Computed values

ZnIn2Te2Se2 (space group Fmm2) | r2SCAN | mean distance from Te to its 3 nearest neighbours: 2.748 Å
InN4ScY2 (space group No. 139), neutral vacancy on the In sublattice (V_In), 32-atom supercell, referenced to the pure elements | LDA (remark: doubtful: it includes the strain energy of another functional's geometry) | formation energy: 4.33 eV
C3Mo2W (space group No. 187), Nb substituting for Mo (Nb_Mo), 12.5% Nb substitution | r2SCAN | density of states within about 0.4 eV of the Fermi level: 0.235 states/eV per atom
O2Sn (space group No. 152), (0001) surface, 10.4-Å-thick slab | PBE | ionization potential: 7.32 eV [experiment: O2Sn (rutile, P42/mnm): ionisation energy = 8.5 eV]